Simulation summary

Pb3Sn3SSe5 (P3m1), neutral Sn vacancy (site 2 of 3), 36-atom cell by DFT (r2SCAN) => computed largest eigenvalue gap in the neighborhood of the Fermi level 0.379 eV, computed ε(lowest unoccupied) − ε(highest occupied) 0.000 eV
fergusonite yttrium orthoniobate (C2/c), Pb at the Y position (PbY), substitution level 1/4 by hybrid DFT (HSE06) => computed largest eigenvalue gap in the neighborhood of the Fermi level 2.981 eV, computed ε(lowest unoccupied) − ε(highest occupied) 0.000 eV [expt.: undoped YNbO4 (monoclinic fergusonite, C2/c): band gap 4.55 eV (powder, UV-vis diffuse reflectance)]
Ag$_{2}$HgI$_{4}$ (silver mercuric iodide) (I-42m), Cd at the Hg position (CdHg), substitution level 1/8 by DFT (PBEsol) => computed largest eigenvalue gap in the neighborhood of the Fermi level 1.101 eV, computed ε(lowest unoccupied) − ε(highest occupied) 1.101 eV [expt.: Ag2HgI4 (I-4): band gap 2.45 eV (nanostructure, diffuse reflectance)]
ReI$_{3}$ (trirhenium nonaiodide) (P2$_{1}$/m), Cl at the I position (ClI) (site 3 of 6), substitution level 1/18 by DD-r2SCANH => computed largest eigenvalue gap in the neighborhood of the Fermi level 1.548 eV, computed ε(lowest unoccupied) − ε(highest occupied) 1.548 eV
Mn$_{2}$SCl$_{2}$ (C2/m), neutral Cl antisite on the S site (ClS), 30 atoms/cell by hybrid DFT (HSE06) => computed largest eigenvalue gap in the neighborhood of the Fermi level 3.616 eV, computed ε(lowest unoccupied) − ε(highest occupied) 0.000 eV
LiBeAs (P6$_{3}$mc), neutral Be vacancy (VBe), 72 atoms/cell by hybrid DFT (HSE06) => computed largest eigenvalue gap in the neighborhood of the Fermi level 1.812 eV, computed ε(lowest unoccupied) − ε(highest occupied) 0.000 eV
chalcopyrite CuGaTe2 (I-42d), V substituting for Cu, 1 in 10 by N12 => computed largest eigenvalue gap in the neighborhood of the Fermi level 0.264 eV, computed ε(lowest unoccupied) − ε(highest occupied) 0.000 eV [expt.: undoped CuGaTe2 (chalcopyrite, I-42d): band gap 1.23 eV]
Cu$_{2}$ZnGeTe$_{4}$ (I-4) by HSE12s (remark: doubtful) => computed largest eigenvalue gap in the neighborhood of the Fermi level 0.598 eV
BeCdSn$_{2}$As$_{4}$ (I-42m), Li at the Be position (LiBe), substitution level 1/5 by hybrid DFT (HSE06) => computed largest eigenvalue gap in the neighborhood of the Fermi level 0.551 eV, computed ε(lowest unoccupied) − ε(highest occupied) 0.000 eV
Sc$_{6}$AlN$_{7}$ (R-3), neutral Sc vacancy (VSc), 28 atoms/cell by DFT (r2SCAN) => computed largest eigenvalue gap in the neighborhood of the Fermi level 1.138 eV, computed ε(lowest unoccupied) − ε(highest occupied) 0.000 eV
Sn$_{2}$O$_{3}$ (ditin trioxide) (C2/m), neutral Sn vacancy (VSn) (3-fold site), 30 atoms/cell by HSE06+D3(BJ) => computed largest eigenvalue gap in the neighborhood of the Fermi level 1.367 eV, computed ε(lowest unoccupied) − ε(highest occupied) 0.000 eV
NiGaAlO$_{4}$ (Imma) by DD-RSH-CAM (remark: not the ground state) => computed largest eigenvalue gap in the neighborhood of the Fermi level 5.369 eV, computed ε(lowest unoccupied) − ε(highest occupied) 5.369 eV, maximum spin magnetic moment on a single atom 1.831 μ_B